formula, symmetry, method, magnetization M [μB/atom], experiment
Rb5RuO4F2, Amm2, r²SCAN, 0.00, -
ZrRh5Al4, P4/mmm, r²SCAN, 0.00, -
Y6Te3Se2, R-3m, r²SCAN+rVV10, 0.03, -
D022 VPt3, I4/mmm, r²SCAN, 0.00, "saturation moment per atom 0.025 μB (4.2 K, high-field magnetization to 150 kOe)"
Y2CuN, Cmcm, r²SCAN, 0.07, -
Ni2RuIrAl4, R-3m, r²SCAN, 0.09, -
ZrTi2Ag, P4/mmm, r²SCAN, 0.00, -
Ag6(AsF6)F6, R-3, r²SCAN, 0.05, -
K2CaEuSb2, P-4m2, r²SCAN+rVV10, 0.00, -
Rb2Eu(CO3)2, R-3m, r²SCAN, 0.64, -
MgMnO2, R-3m, r²SCAN+U, 0.00, -
MgCrB4, P6/mmm, r²SCAN, 0.00, -
NbVSb4, Cm, r²SCAN, 0.00, -
Y2CoNi3, R-3m, r²SCAN, 0.00, -
Y4Mg, R-3m, r²SCAN, 0.24, -
La4CoIn12, Im-3m, r²SCAN, 0.00, -
cubic perovskite AgNiF3, Pm-3m, r²SCAN+U, 0.00, -
Co4B6O13, I-43m, r²SCAN+U, 0.00, -
CuCr4S8, F-43m, r²SCAN, 0.72, -
Ta5W4Fe, P4/mmm, r²SCAN, 0.00, -
FeZnSb6, C2/m, r²SCAN+rVV10, 0.00, -
Mn2Si2O7, Cmcm, r²SCAN+U, 0.00, -
La2Co2In, Immm, r²SCAN, 0.00, -
CaLaCuGaO5, Cm, r²SCAN+U, 0.00, -
Pd2PuO6, P-31m, r²SCAN, 0.00, -
CsPdRu2O8, C2/m, r²SCAN, 0.00, -
Na3Ca2AmO6, C2/m, r²SCAN, 0.33, -
Gd2YMg3AuGa2, Amm2, r²SCAN, 0.00, -
TiTaMn4, F-43m, r²SCAN, 0.00, -
TaCo4Al5, P4/mmm, r²SCAN, 0.00, -
FeCo4Ga, C2/m, r²SCAN, 1.64, -
CuSeO3, Pbca, r²SCAN+U, 0.00, "CuSeO3 (Pnma): saturation moment per atom 0.16 μB (powder, SQUID magnetometry in 1 T)"